DFT results

Q: What does RPA@r2SCAN give for CN in F4̄3m?
A: The energy relative to the Pnnm structure is 2107 meV/atom.

Task: estimate the GFN1-xTB (tight binding) result for GeSi₃C₃ in R3m (at 2.5 GPa).
Answer: theoretical band gap 0.00 eV

Task: estimate the EAM (force field) result for TiFe3Al2 in P4/mmm (-3.6% biaxial strain in the (001) plane, other dimensions held).
Answer: energy relative to the unstrained cell 27.72 meV/atom and mean in-plane stress, positive in tension -10.72 GPa

Q: What does OFR2 give for Zr₄RuSi₄ in C2/m (remark: doubtful: it includes the strain energy of another functional's geometry)?
A: The energy of formation is -0.93 eV/atom.

Q: What does DFT (r2SCAN) give for TiAuNiGa in F4̄3m (on the lattice of TiPdNiGa)?
A: The mean distance to the nearest neighbour is 2.617 Å and the mean distance from the Au site to its 8 nearest neighbours is 2.617 Å.

Q: What does rVV10 give for AgHg2InSe2S2 in P1 (remark: doubtful: it includes the strain energy of another functional's geometry)?
A: The energy of formation is -0.27 eV/atom.

Task: estimate the r2SCAN+SOC result for iridium oxide in P4₂/mnm (+1.12% shear strain between [100] and [001]).
Answer: theoretical band gap 0.00 eV
Experimentally, unstrained IrO2 (rutile, P42/mnm) has a band gap of 0 eV (metallic, no gap).

Task: estimate the PBEsol+D3 result for K₂Ge₂Se₅ in P2₁/c (remark: doubtful).
Answer: hole mass (harmonic mean over directions) 4.598 m_e

Q: What does hybrid DFT (HSE06) give for Nb₃Mo₂Ru₅ in P4/mmm (remark: doubtful: it includes the strain energy of another functional's geometry)?
A: The energy of formation is -0.08 eV/atom.

Task: estimate the MACE-MPA-0 (machine-learned potential) result for Zr₂SiC in P6₃/mmc.
Answer: elastic constant C44 114.1 GPa, Poisson's ratio (Hill average) 0.228, longitudinal speed of sound in a polycrystal 6.851 km/s, transverse speed of sound in a polycrystal 4.068 km/s and elastic Debye temperature 530.2 K

Q: What does DFT (r2SCAN) give for Mo2CrRuN4 in P3m1 (P3m1 order with 4% unlike pairs)?
A: The energy of formation is -0.23 eV/atom.

Task: estimate the DFT (PBEsol) result for Mg₃LuSc₂N₃O₃ in C2/m.
Answer: bulk modulus 177 GPa

Task: estimate the SevenNet-l3i5 (machine-learned potential) result for KAgO₂ in C2/m.
Answer: elastic Debye temperature 249.9 K

Task: estimate the hybrid DFT (HSE06) result for IrBiS in P2₁3 (-2.4% uniaxial strain along [001]).
Answer: mean electron mass 1.11 m_e

Task: estimate the HSEsol+SOC result for CoTi₂Te₄ in C2/m.
Answer: density of states within about 0.2 eV of the Fermi level 0.497 states/eV per atom

Task: estimate the hybrid DFT (HSE06) result for La₂ScInO₆ in P2₁/c.
Answer: theoretical smallest direct gap 5.243 eV

Q: What does DFT (r2SCAN) give for TaPt₃Se₈ in C2/m (+1.6% uniaxial strain along [001])?
A: The theoretical band gap is 0.00 eV.

Q: What does DFT (r2SCAN) give for Fe₂CoPd₃Ni₂ in R3m (at 3 GPa)?
A: The density of states within about 0.2 eV of the Fermi level is 0.911 states/eV per atom, the spin polarisation near the Fermi level is -66.51 % and the largest spin moment on one atom is 3.120 μB.

Q: What does optB88-vdW give for VPt₂Al₄ in R3̄m (remark: not the ground state; doubtful: it includes the strain energy of another functional's geometry)?
A: The energy of formation is -0.80 eV/atom.

Q: What does vdW-DF2 give for Cr₃MnSe₈ in R3̄m (-1.5% biaxial strain in the (0001) plane)?
A: The net moment is 0.81 μB/atom.

Q: What does GW (G₀W₀@HSE06) give for Rb₂MgIBr₃ in Immm (at 4.5 GPa)?
A: The theoretical smallest direct gap is 6.822 eV.

Q: What does WC give for In₂Al₅As₆P in R3m (remark: doubtful)?
A: The mean electron mass is 0.34 m_e.

Q: What does HISS give for Ba₃GeAlSn₂ in Imm2 (-1.5% uniaxial strain along [100])?
A: The volume is 34.5 Å³/atom.

Q: What does optB86b-vdW give for UAsTe in P4/nmm?
A: The volume is 24.8 Å³/atom.
Experiment gives it a volume of 25.36 Å³/atom (diffraction).

Task: estimate the DFT (PBEsol) result for Fe₂PtB₂ in P4/mbm (on the lattice of Fe2NiB2).
Answer: mean distance to the nearest neighbour 1.955 Å and mean distance from the Pt site to its 4 nearest neighbours 2.134 Å

Q: What does DFT (PBEsol) give for Zr₃Fe₂Cu in P4/mmm (remark: doubtful)?
A: The volume is 15.8 Å³/atom.

Task: estimate the DFT (r2SCAN) result for Au₁₂Zn₃Cu in Im3̄m (+1.2% biaxial strain in the (001) plane).
Answer: energy relative to the unstrained cell 1.509 meV/atom and mean in-plane stress, positive in tension 0.844 GPa

Task: estimate the vdW-DF2 result for copper niobium selenide in I4̄2m (remark: doubtful: the gap is so narrow that the bands may be inverted).
Answer: mean electron mass 0.44 m_e

Q: What does DFT (r2SCAN) give for YCr₂Ga₂ in I4/mmm?
A: The density is 5.976 g/cm³, the mean distance to the nearest neighbour is 2.650 Å, the lattice constant a is 3.955 Å, the lattice constant c is 11.81 Å and the mean distance from the Ga site to its 5 nearest neighbours is 2.588 Å.

Q: What does DFT (PBEsol) give for GeSe2 in I-42d (on the lattice of GeS2)?
A: The theoretical smallest direct gap is 0.911 eV.
Experimentally, unstrained GeSe2 (P21/c) has a band gap of 2.5 eV (crystalline).

Q: What does SevenNet-0 (machine-learned potential) give for LiAcFeH₆ in P3m1?
A: The volume is 10.1 Å³/atom.

Q: What does HSE06+D3 give for HfSnS₂Se₂ in P3̄m1?
A: The theoretical smallest direct gap is 2.103 eV.